Computed values

compound; space group; system; lab value; functional; remark; highest optical phonon frequency at Γ [cm^-1]
CdZn3S2Se2; R3m; -; -; r2SCAN; without LO-TO splitting; 323
In2Ga4PSb5; P3m1; -; -; SevenNet-l3i5+D3(BJ) (machine-learned potential); without LO-TO splitting; 339
AlGa4P3As2; #160; (10-10) biaxial strain, ε∥ = +3%, ε⊥ = 0; -; r2SCAN; without LO-TO splitting; 403
V5Ga; Cmmm; -; -; HSE06; without LO-TO splitting; 320
Cd4SSeTe2; #111; -; -; Stillinger-Weber (force field); without LO-TO splitting; 340
PtZrS2Te2; #156; -; -; rev-vdW-DF2; without LO-TO splitting; 299
1T-NbSe2; #164; +1.8% shear deformation between [11-20] and [0001]; -; rVV10; without LO-TO splitting; 289
thiogallate-type Al2CdSe4; -; fixed MgAl2Se4 cell; -; SOGGA; without LO-TO splitting; 378
ZnRh5; #123; biaxial ε∥ = +2.4%, (001) plane; -; HSE06; without LO-TO splitting; 233
Pb5Se4Te; R-3m; at 6 GPa; -; PBEsol; without LO-TO splitting; 164
Tl3Ca3SeS2Cl3; #8; -1% uniaxial strain parallel to [100]; -; r2SCAN+rVV10; without LO-TO splitting; 258
Cu4BaP2; #65; -; -; r2SCAN; without LO-TO splitting; 340
Nb2WMo; Fm-3m; -; -; SevenNet-0 (machine-learned potential); without LO-TO splitting; 163
YKF4; #123; -; -; r2SCAN; without LO-TO splitting; 417
Mg3CdO4; R-3m; -; -; LDA; without LO-TO splitting; 644
AlGaIn3P5; #44; -; -; PET-OMAD-S (machine-learned potential); without LO-TO splitting; 419
Au2B; #194; -; -; HSE06; without LO-TO splitting; 400
Mg2Au2Sr3P4; #164; -; -; r2SCAN; without LO-TO splitting; 341
CsCo2P2; I4/mmm; +1.6% uniaxial strain along [001]; -; PBEsol; without LO-TO splitting; 400
full-Heusler Co2MnGe; -; -; -; HISS; "doubtful; without LO-TO splitting"; 251
N; #20; -; N2 (Pa-3): highest zone-centre phonon = 2328 cm⁻¹ (Raman); optB88-vdW; without LO-TO splitting; 2428
Sc2Ba2O5; #123; -; -; r2SCAN+D3(BJ); without LO-TO splitting; 749
Pt3Ti; #139; -; -; PBEsol; without LO-TO splitting; 194
wurtzite CdSe; -; -; -; LDA; without LO-TO splitting; 197
Fe2BaPAs; #107; -0.75% uniaxial strain parallel to [100]; -; r2SCAN; without LO-TO splitting; 421
AuNi2; #139; -; -; EAM (force field); without LO-TO splitting; 227
Ga7P2N2Sb3; R3m; -; -; r2SCAN; without LO-TO splitting; 620
CrB-type HfAl; Cmcm; -; -; PBEsol; without LO-TO splitting; 400
CdZn2STe2; I-4m2; -; -; MACE-MPA-0 (machine-learned potential); without LO-TO splitting; 235
Bi4O2S2TeSe; #8; -; -; HSE06+D3(BJ); without LO-TO splitting; 542
CrZnF6; #148; -2.4% uniaxial strain parallel to [0001]; -; PBEsol; without LO-TO splitting; 632
VTe2; P-3m1; -; -; r2SCAN+rVV10; without LO-TO splitting; 262